First-principles data

Crystal, Symmetry, System, experimental value, Theory, Remark, Calculated band gap [eV]
orthorhombic Na₂AuAs, "Cmcm, #63", -, -, PBE+D3, -, 0.28
rhombohedral K₄ZnP₂(11-20) surface, "R-3m, #166", 14.2 Å slab, -, DFT (PBE), -, 0.46
wurtzite InP(10-10) surface, -, 14.6 Å slab, "InP (P63mc): band gap 1.42 eV (nanostructure, 300 K, photoluminescence)", HSE06@PBE, -, 1.43
tetragonal PbSnO₂, "P4mm, #99", "ultrathin sheet, layer count 3", -, HSE06@PBE, -, 0.93
B1 BaSe(001) surface, -, 9.9 Å slab, bulk BaSe (Fm-3m): band gap 3.6 eV, WC, -, 1.91
hexagonal MoP(11-20) surface, -, 11.2 Å slab, "bulk MoP (P-6m2): band gap 0 eV (a metal, no gap)", WC, -, 0.00
rhombohedral GaAlO₃, "R3c, #161", -, "GaAlO3 (alloy, R-3c): band gap 6.45 eV (film, XPS energy-loss onset)", HSE06@PBE, -, 5.68
monoclinic HfO₂, "P2₁/c, #14", -, band gap 5.7 eV (monoclinic), DFT (PBE), -, 3.96
tetragonal Mg₂SnZnO₄, "P4/mmm, #123", -, -, HSE06 hybrid DFT, -, 0.00
orthorhombic Mn₂PtNi₉, "Cmmm, #65", -, -, DFT (PBE), -, 0.00
ZrSn₂Se₅S, -, ultrathin sheet, -, HSE03, -, 0.92
HfSnSO3, Cm, -, -, DFT (PBE), -, 1.20
trigonal TaSi₃C₄, "P3m1, #156", -, -, DFT (PBEsol), -, 0.00
monoclinic MoSTe, "Cm, #8", "ultrathin sheet, layer count 2", -, HSE06@PBE, -, 1.41
orthorhombic CoB(001) surface, "Pnma, #62", 3.9 Å slab, "bulk CoB (Pnma): band gap 0 eV (a metal, no gap)", RPBE, -, 0.00
rhombohedral ordered PbS₀.₆Se₀.₄(11-20) surface, "R-3m, #166", 4.2 Å slab, -, DFT-LDA, -, 1.47
orthorhombic GeTe, "Ibam, #72", -, "GeTe (R3m): optical gap 0.8 eV (crystalline, approximate absorption edge, probably Burstein-shifted above the true gap)", HSE06@PBE, "doubtful: the step to a band edge, which was taken from another method's bands, may not hold here", 0.41
trigonal Na₂PtC₂, "P-3m1, #164", -, -, HSE06@PBE, -, 0.98
HgZn3TeSe3, Cm, -, -, DFT (PBEsol), -, 0.37
Sc4Ga3AlN8, Cm, -, -, WC, -, 0.74
trigonal WSiGe(0001) surface, "P3₂12, #153", 8.9 Å slab, -, DFT (PBEsol), -, 0.00
γ-SnF₂, -, -, -, HSE06 hybrid DFT, -, 4.12
InGaPSb, P3m1, "(11-20) surface, 8.4 Å film", -, DFT (PBE), -, 0.96
hexagonal ordered In₀.₅Ga₀.₅Se, "P6₃mc, #186", -, -, HSE06@PBE, -, 1.06